When Sn2BiNbO6 (Pmm2, no. 25) is calculated with rVV10 (remark: without LO-TO splitting), the ω_max(Γ) is 820 cm-1.
When La4Zr3O12 (R-3, no. 148) (fixed La4Ti3O12 cell) is calculated with PBEsol, the calculated minimum direct energy gap is 4.154 eV.
We ran MACE-MPA-0 (machine-learned potential) on AuAlTeSe (P4/nmm, no. 129) and found that its E_f is -0.2 eV/atom.
When rutile-type CaBr2 (P4_2/mnm, no. 136) (+2% strain applied along the [110] axis) is calculated with PBEsol, the mh* (harmonic average over directions) is 1.670 m0, the total energy per atom referenced to zero strain is 1.743 meV per atom and the uniaxial stress (+ tensile, − compressive) is 0.890 GPa.
When La2CrGa10 (I4/mmm, no. 139) is calculated with PBE, the largest local spin magnetic moment μ_spin is 2.630 μB.
When Mo5Cr2 (Fmmm, no. 69) is calculated with revPBE, the N(E) within ~0.2 eV of EF is 0.734 states/eV per atom.
When MgCuO2 (Pmn2_1, no. 31) is calculated with LDA, the N(E) within ~0.2 eV of EF is 0.701 states/eV per atom, the spin polarisation near the Fermi level is -45.26 % and the largest local spin magnetic moment μ_spin is 0.436 μB.
When Sr2Fe2O5 (Cc) is calculated with r2SCAN, the total magnetic moment per atom is 0.0 Bohr magnetons per atom.
We ran PBE+U on Rb2VF7 (Pmmn, no. 59) and found that its cell length a is 5.856 Å, its lattice parameter b is 5.983 Å and its lattice constant c is 10.49 Å.
We ran PET-OMat-S (machine-learned potential) on HfCrN2 (P-6m2, no. 187) and found that its E_f is -0.9 eV/atom.
We ran PBE on ferberite (FeWO4) (P2/c, no. 13) (nonmagnetic calculation) and found that its volume per atom is 10 Å3/atom. When FeWO4 (P2/c) is measured, the volume is 11.13 Å³/atom (diffraction).
We ran PBEsol on RbBe2BO3F2 (R32) (-1% uniaxial strain along [0001]) and found that its cell length a is 4.451 Å, its lattice constant c is 19.67 Å, its density is 2.957 g/cc, its avg. NN distance rNN is 1.607 Å, its minimum first-shell distance around Rb is 2.828 Å and its longest Rb–X distance (X = first-shell neighbor) is 2.828 Å. In experiments on unstrained RbBe2BO3F2 (R32), a = 4.434, c = 19.758 Å (single crystal, X-ray diffraction).
When MgBe2N2 (P-3m1, no. 164) is calculated with LDA (remark: without LO-TO splitting), the ω_max(Γ) is 810 cm-1.
When Al3As2Sb (P3m1) is calculated with vdW-DF-cx, the calculated energy band gap is 0.6 eV.
We ran r2SCAN on AlTiGeN (P-6m2, no. 187) (at 3 GPa) (remark: doubtful) and found that its N(E) within ~0.2 eV of EF is 0.283 states/eV per atom.
When Fe3Rh (Fm-3m) is calculated with PBEsol (remark: without LO-TO splitting), the ω_max(Γ) is 248 cm-1.
We ran PET-OMat-S (machine-learned potential) on PdCo2Si6 (P-3m1, no. 164) and found that its E_f is -0.4 eV/atom.
When TiAs (Fm-3m, no. 225) (fixed ZrAs cell) is calculated with PBEsol, the B0 is 60 GPa.
We ran LDA on WC-type NbN (biaxial ε∥ = +1.2%, (10-10) plane) and found that its calculated energy band gap is 0.0 eV. In the lab, unstrained NbN (δ, cubic, Fm-3m) shows a band gap of 0 eV (a metal, no gap).
When ordered Sn0.25Ge0.25Si0.5O2 (Imm2, no. 44) (biaxial ε∥ = -1%, (010) plane) is calculated with PBEsol, the volume per atom is 9 Å3/atom.
When BaCdNi4O8 (Imm2, no. 44) is calculated with PBE+U, the total magnetic moment per atom is 0.0 Bohr magnetons per atom.
We ran LDA on ZrGeO4 (I-4m2, no. 119) (biaxial ε∥ = +1.5%, (110) plane) (remark: without LO-TO splitting) and found that its ω_max(Γ) is 735 cm-1. In experiments on unstrained ZrGeO4 (I41/a), the highest zone-centre phonon is 802 cm⁻¹ (powder, Raman spectroscopy).
We ran PBE+D3 on a nanosheet of BiTeCl (uniaxially strained by +1.6% along a shortest lattice vector, transverse dimensions unchanged) and found that its total energy per atom referenced to zero strain is 1.512 meV per atom and its uniaxial membrane stress (negative in compression) is 0.498 N/m.
When a sheet of CuI is calculated with SCAN, the ionization energy is 5.0 eV.